DFT-HSE06 predicts that Zr on the Cu site in Pt7Cu (Fm-3m) (1 out of 4) (remark: doubtful) has a density of electronic states g(E) within roughly 0.4 eV on either side of the Fermi level of 0.826 states/eV per atom.

r2SCAN+rVV10+SOC predicts that Y3CuAl3Ge2 (P31m) has a density of electronic states g(E) within roughly 0.4 eV on either side of the Fermi level of 0.382 states/eV per atom.

MS-PBEl predicts that Mg4Au2Sn (R-3m) has a volume per atom of 21 Å³ per atom.

Measurements on BaPb3 (R-3m) find a band gap of 0 eV (a metal, no gap). DFT-r2SCAN gives BaPb3 (R-3m) a computed VBM–CBM gap of 0.0 eV.

DFT-r2SCAN gives a neutral Mg-on-Zn antisite (site 3 of 5) in MgZn5S5Se (Cm) (36-atom cell, from the pure elements) a defect formation enthalpy ΔHf of -1.2 eV.

DFT-HSE06 gives the (100) AgNi2GaF8 surface (Cmmm) (10.0 Å thin film) a largest atomic spin magnetic moment of 1.811 Bohr magnetons.

DFT-r2SCAN predicts that the (110) BaYAgSe3 surface (Cmcm) (4.0 Å thin film) has a CBM depth below vacuum of 3.3 eV.

DFT (LDA) gives the (110) surface of TiVCoAl (F-43m) (4.2 Å film) a magnetic moment per atom of 0.8 μB/atom.

DFT-PBEsol gives the (11-20) Li3SmBi2 surface (P-3m1) (4.7 Å thin film) a density of electronic states g(E) within roughly 0.2 eV on either side of the Fermi level of 1.822 states/eV per atom, a degree of spin polarisation around EF of 78.40 % and a largest atomic spin magnetic moment of 5.607 Bohr magnetons.

r2SCAN+rVV10 predicts that the (10-10) LaScNi2Ga2 surface (P-3m1) (11.0 Å thin film) has an electron work function of 4.4 eV.

HSE12s predicts that the (110) Ag2Cu3F8 surface (C2/m) (15.3 Å thin film) has a magnetic moment per atom of 0.2 μB/atom.

optB88-vdW predicts that ZrTiTaGe2 (Cmmm) has a ΔEf of -0.5 eV per atom.